Computed values

RS-DDH run on zircon-type ZrSiO₄, zirconium-site hafnium, site fraction 1/8 finished: computed width of the largest electronic gap close to EF = 7.301 eV, computed highest occupied to lowest unoccupied eigenvalue gap = 7.301 eV; vs experiment: undoped ZrSiO4 (I41/amd): band gap 7.1 eV (estimate from synchrotron-excited luminescence spectra)
r²SCAN+rVV10 run on CdAs₂ [No. 33], neutral vacant arsenic site (site 1 of 2), 24-atom host supercell finished: computed width of the largest electronic gap close to EF = 0.490 eV, computed highest occupied to lowest unoccupied eigenvalue gap = 0.000 eV; vs experiment: undoped CdAs2 (tetragonal, I4122): band gap 1.0 eV
DFT (r2SCAN) run on orthorhombic BeSiN₂, nitrogen-site chlorine (site 1 of 2), 3.12% Cl doping (remark: doubtful: the cell isn't fully relaxed) finished: computed width of the largest electronic gap close to EF = 3.246 eV, computed highest occupied to lowest unoccupied eigenvalue gap = 2.228 eV
hybrid DFT (HSE06) run on Li3RuO4 [P2/c] finished: computed width of the largest electronic gap close to EF = 2.757 eV, computed highest occupied to lowest unoccupied eigenvalue gap = 2.757 eV, largest local spin magnetic moment μ_spin = 1.707 Bohr magnetons
DFT (r2SCAN) run on SrHI, Se substituting for I in a sheet, 1 in 8 finished: computed width of the largest electronic gap close to EF = 3.327 eV, computed highest occupied to lowest unoccupied eigenvalue gap = 0.853 eV
DD-r²SCANH run on wurtzite ZnSe [No. 186], zinc-site tantalum, 4.17% Ta doping (remark: doubtful: the cells may differ in a second way, such as a distortion that only some of them made, so their differences needn't come from the stated change) finished: computed width of the largest electronic gap close to EF = 1.556 eV; vs experiment: ZnSe (P63mc): band gap 2.87 eV (at 15 K, by transmission spectroscopy, on a single crystal)
hybrid DFT (HSE06) run on ordered GaP₀.₁₂₅As₀.₇₅Sb₀.₁₂₅ [No. 6], arsenic-site tin (site 6 of 6), site fraction 1/12 finished: computed width of the largest electronic gap close to EF = 0.501 eV, computed highest occupied to lowest unoccupied eigenvalue gap = 0.000 eV
hybrid DFT (HSE06) run on Cd₃Zn₄Te₇ [No. 1], cadmium-site indium (site 2 of 3), site fraction 1/6 finished: computed width of the largest electronic gap close to EF = 1.331 eV, computed highest occupied to lowest unoccupied eigenvalue gap = 0.000 eV